| formula | space group | case | method | remark | result | experimental value |
|---|---|---|---|---|---|---|
| CdHgSe2 | I-42d | Br substituting for Se, 1 in 16 | HSE06 hybrid DFT | - | theoretical largest energy gap near the Fermi level 0.577 eV; theoretical highest occupied to lowest unoccupied eigenvalue gap 0.000 eV | - |
| LiAlTe2 | I-42d | (110) surface, 6.7 Å film | HSE06 hybrid DFT | - | E_vac − E_VBM 6.14 eV | - |
| YAuSi | P6_3mc, No. 186 | (11-20) surface plane, 4.3 Å film | r2SCAN meta-GGA | - | E_vac − E_VBM 4.28 eV | - |
| TaAl7 | Fm-3m, No. 225 | Al_Ta (q = 0), 64-atom cell, Al-rich | SG4 | doubtful | defect formation energy -0.47 eV | - |
| Sc3Rh2In3 | P-62m | (10-10) surface, 6.4 Å film | DFT (PBEsol) | - | density of states N(E) averaged over approximately E_F ± 0.2 eV 0.891 states/eV per atom | - |
| Ta2W3 | P4/mmm, No. 123 | (110) surface plane, 9.0 Å film | r2SCAN meta-GGA | - | density of states N(E) averaged over approximately E_F ± 0.2 eV 0.674 states/eV per atom | - |
| YNi3 | C2/m, No. 12 | Ta_Y (16-fold site), 1 in 9 | DFT (PBEsol) | - | substitutional energy 0.87 eV | - |
| CoNi3Cu2 | P-3m1, No. 164 | - | HSE12s | - | theoretical VBM–CBM gap 0.00 eV | - |
| Ta2MoPt5 | Cmmm, No. 65 | - | DFT (PBEsol) | - | average volume per atom 15.4 A^3/atom | - |
| MgSc2Au | P4/mmm, No. 123 | Mg_Au (q = 0), 32-atom cell | HSE06 hybrid DFT | - | density of states N(E) averaged over approximately E_F ± 0.4 eV 0.383 states/eV per atom | - |
| SnGe3 | Cm | Si substituting for Ge (site 4 of 12), 1 in 36 | r2SCAN meta-GGA | - | density of states N(E) averaged over approximately E_F ± 0.4 eV 0.057 states/eV per atom | - |
| Mn2CuAs2O8 | P-1 | (001) surface, 18.5 Å film | DFT (PBEsol) | - | work function 5.43 eV | - |
| delafossite silver aluminum oxide | R-3m, No. 166 | - | HSE06 hybrid DFT | - | a 2.888 Å; c-axis lattice parameter 18.33 Å; crystal density 6.279 g cm⁻³; nearest-neighbor distance averaged over all atoms 1.966 Å; mean nearest-neighbour (NN) distance of silver for a coordination number of 2 2.102 Å | a = 2.89, c = 18.27 Å (3-layer polytype, powder) |
| CaLaCuTe3 | P2_1/m, No. 11 | - | DFT (PBEsol) | - | Debye temperature from elastic constants 164.6 K | - |
| YHfNi | P4/nmm, No. 129 | (100) surface plane, 13.3 Å film | HSE06 hybrid DFT | - | work function 3.17 eV | - |
| Cs2NaNbOF5 | I4mm, No. 107 | - | r2SCAN meta-GGA | - | density of states N(E) averaged over approximately E_F ± 0.4 eV 0.281 states/eV per atom | - |
| HfZrMoRh | P4mm, No. 99 | V_Hf (q = 0), 32-atom cell, from the pure elements | r2SCAN meta-GGA | - | defect formation energy 4.43 eV | - |
| FeRhNi2 | I4/mmm, No. 139 | - | r2SCAN meta-GGA | - | total magnetic moment per atom 1.38 μB/atom | - |
| CuC4N2H4Cl2 | - | V_Cl (q = 0) in a sheet, 26-atom cell | DFT (PBEsol) | doubtful | E_vac − E_VBM 4.23 eV | - |
| Na2HgSe2 | I4/mmm, No. 139 | (110) surface plane, 9.0 Å film | HSE06 hybrid DFT | - | E_vac − E_VBM 5.61 eV | - |
| Zn6SeTe5 | Cm, No. 8 | V_Te (q = 0) (site 5 of 5), 36-atom cell, from the pure elements | DFT-LDA | doubtful: it includes the strain energy of another functional's geometry | defect formation energy 3.42 eV | - |
| Co4Ni5 | I4/mmm, No. 139 | - | HISS | - | theoretical VBM–CBM gap 0.00 eV | - |
| Pt2AuGa2 | P4/mbm, No. 127 | (100) surface plane, 7.4 Å film | MS-B86bl | doubtful: it includes the strain energy of another functional's geometry | E_surf 1.26 J m⁻² | - |
| Ir4InSe8 | F-43m, No. 216 | (001) surface plane, 10.6 Å film | r2SCAN meta-GGA | - | nearest-neighbor distance averaged over all atoms 2.460 Å; film thickness (nucleus to nucleus) 8.447 Å; shortest nearest-neighbor distance 2.371 Å | - |